{"compound": "Mg4HgSe2Te3", "space_group": "Imm2", "system": "on the lattice of Mg4MnSe2Te3", "method": "DFT-PBEsol", "remark": "without LO-TO splitting", "highest zone-center phonon frequency [cm-1]": 301}
{"compound": "tetragonal MgSc₂Se₄", "space_group": "I4̄2m, No. 121", "method": "GAM", "remark": "without LO-TO splitting", "highest zone-center phonon frequency [cm-1]": 278}
{"compound": "tetragonal BaRh₂Sb₂", "space_group": "I4/mmm, No. 139", "method": "PET-OMat-S (machine-learned potential)", "remark": "without LO-TO splitting", "highest zone-center phonon frequency [cm-1]": 208}
{"compound": "MnAu2", "space_group": "Immm", "method": "MACE-MPA-0 (machine-learned potential)", "remark": "without LO-TO splitting", "highest zone-center phonon frequency [cm-1]": 160}
{"compound": "orthorhombic BaAg₂SiSe₄", "space_group": "I222, No. 23", "method": "DFT-r2SCAN", "remark": "without LO-TO splitting", "highest zone-center phonon frequency [cm-1]": 411}
{"compound": "tetragonal SrPt₃P", "space_group": "P4mm, No. 99", "method": "DFT-PBEsol", "remark": "without LO-TO splitting", "highest zone-center phonon frequency [cm-1]": 413}
{"compound": "monoclinic HfMo₂O₈", "space_group": "C2/c, No. 15", "system": "+2% biaxial strain in the (001) plane", "method": "PET-MAD-S 1.6 (machine-learned potential)", "remark": "without LO-TO splitting", "highest zone-center phonon frequency [cm-1]": 976}
{"compound": "tetragonal Ru₅NiAl₆", "space_group": "P4/mmm, No. 123", "method": "PET-OMat-S (machine-learned potential)", "remark": "without LO-TO splitting", "highest zone-center phonon frequency [cm-1]": 348}
{"compound": "tetragonal TiNb₅W₂Al₄", "space_group": "I4mm, No. 107", "system": "+3.6% shear strain between [110] and [001]", "method": "MACE-MPA-0 (machine-learned potential)", "remark": "doubtful: the cells may differ in a second way, such as a distortion that only some of them made, so their differences needn't come from the stated change; without LO-TO splitting", "highest zone-center phonon frequency [cm-1]": 314}
{"compound": "Cd5SeTe4", "space_group": "R3m", "system": "-1% biaxial strain in the (0001) plane", "method": "DFT-PBEsol", "remark": "without LO-TO splitting", "highest zone-center phonon frequency [cm-1]": 184}
{"compound": "trigonal TaWMo₂S₈", "space_group": "P3m1, No. 156", "method": "r2SCAN+D3(BJ)", "remark": "without LO-TO splitting", "highest zone-center phonon frequency [cm-1]": 465}
{"compound": "tetragonal ordered Mg₀.₂₅Hg₀.₇₅S", "space_group": "I4̄2m, No. 121", "method": "DFT-HSE06", "remark": "without LO-TO splitting", "highest zone-center phonon frequency [cm-1]": 333}
{"compound": "wurtzite InAs", "system": "+1.6% uniaxial strain along [0001], other dimensions held", "method": "DFT-PBEsol", "remark": "without LO-TO splitting", "highest zone-center phonon frequency [cm-1]": 207, "experiment": "InAs (P63mc): highest zone-centre phonon 217.2 cm⁻¹ (nanostructure, 78 K, Raman scattering)"}
{"compound": "trigonal ZrSn₂Te₆", "space_group": "P3̄1m, No. 162", "method": "r2SCAN+rVV10", "remark": "doubtful: it relaxed to a cell whose proportions differ from the given one's by over 8%; without LO-TO splitting", "highest zone-center phonon frequency [cm-1]": 193}
{"compound": "monoclinic Pb₃Sn₃Se₂Te₄", "space_group": "C2/m, No. 12", "system": "-3% biaxial strain in the (010) plane", "method": "DFT-r2SCAN", "remark": "doubtful: differences from other cells or methods may come from unequal k-meshes, smearings or other settings; without LO-TO splitting", "highest zone-center phonon frequency [cm-1]": 132}
{"compound": "HfTi4S4Se6", "space_group": "P3m1", "system": "-3.6% uniaxial strain along [1-100], other dimensions held", "method": "r2SCAN+D3(BJ)", "remark": "without LO-TO splitting", "highest zone-center phonon frequency [cm-1]": 385}
{"compound": "monoclinic Ca₃Al₂As₄", "space_group": "C2/c, No. 15", "system": "+2.4% biaxial strain in the (010) plane", "method": "DFT-r2SCAN", "remark": "without LO-TO splitting", "highest zone-center phonon frequency [cm-1]": 357}
{"compound": "orthorhombic Sn₃Si₂C₃", "space_group": "Fmm2, No. 42", "system": "on the lattice of Ge3Si2C3", "method": "DFT-PBEsol", "remark": "without LO-TO splitting", "highest zone-center phonon frequency [cm-1]": 915}
{"compound": "rhombohedral LaCo₄Al₃", "space_group": "R3̄m, No. 166", "method": "DFT-PBEsol", "remark": "without LO-TO splitting", "highest zone-center phonon frequency [cm-1]": 395}
{"compound": "rhombohedral ordered In₀.₈Ga₀.₂As₀.₆Sb₀.₄", "space_group": "R3m, No. 160", "system": "+1% biaxial strain in the (11-20) plane", "method": "SOGGA", "remark": "without LO-TO splitting", "highest zone-center phonon frequency [cm-1]": 215}
{"compound": "tetragonal ordered Ga₀.₄Al₀.₆N", "space_group": "I4/mmm, No. 139", "system": "at 6 GPa", "method": "DFT-PBEsol", "remark": "without LO-TO splitting", "highest zone-center phonon frequency [cm-1]": 784}
{"compound": "rhombohedral Pb₃Sn₂SeTe₄", "space_group": "R3̄m, No. 166", "system": "+0.8% biaxial strain in the (11-20) plane", "method": "DFT-PBEsol", "remark": "without LO-TO splitting", "highest zone-center phonon frequency [cm-1]": 134}
{"compound": "rhombohedral ordered Sn₀.₅Ge₁.₅O₃", "space_group": "R3, No. 146", "method": "r2SCAN+rVV10", "remark": "without LO-TO splitting", "highest zone-center phonon frequency [cm-1]": 673}
{"compound": "orthorhombic ordered In₀.₅Ga₀.₅BSb₂", "space_group": "Amm2, No. 38", "method": "DFT-r2SCAN", "remark": "without LO-TO splitting", "highest zone-center phonon frequency [cm-1]": 509}
{"compound": "triclinic InBiTa₂O₈", "space_group": "P1̄, No. 2", "system": "-0.8% biaxial strain in the (001) plane", "method": "DFT-HSE06", "remark": "without LO-TO splitting", "highest zone-center phonon frequency [cm-1]": 885}
{"compound": "L12 NbIr₃", "system": "+2% uniaxial strain along [110]", "method": "DFT-HSE06", "remark": "without LO-TO splitting", "highest zone-center phonon frequency [cm-1]": 184}
{"compound": "rhombohedral ordered In₀.₇₅Al₀.₂₅P₀.₇₅Sb₀.₂₅", "space_group": "R3m, No. 160", "method": "vdW-DF2", "remark": "without LO-TO splitting", "highest zone-center phonon frequency [cm-1]": 305}
{"compound": "cubic NbAlCo₄", "space_group": "F4̄3m, No. 216", "method": "PET-OMat-S (machine-learned potential)", "remark": "without LO-TO splitting", "highest zone-center phonon frequency [cm-1]": 386}
{"compound": "HfAg2", "space_group": "P4/nmm", "method": "BLYP", "remark": "without LO-TO splitting", "highest zone-center phonon frequency [cm-1]": 154}
{"compound": "MoPt2-type WPt₂", "system": "-2.25% uniaxial strain along [100], other dimensions held", "method": "EAM (force field)", "remark": "without LO-TO splitting", "highest zone-center phonon frequency [cm-1]": 138}
{"compound": "trigonal RuIrPbO₆", "space_group": "P312, No. 149", "system": "at 8 GPa", "method": "PET-OMat-S (machine-learned potential)", "remark": "without LO-TO splitting", "highest zone-center phonon frequency [cm-1]": 601}
{"compound": "tetragonal Ti₃Zn₂In", "space_group": "P4/mmm, No. 123", "method": "DFT-PBEsol", "remark": "without LO-TO splitting", "highest zone-center phonon frequency [cm-1]": 248}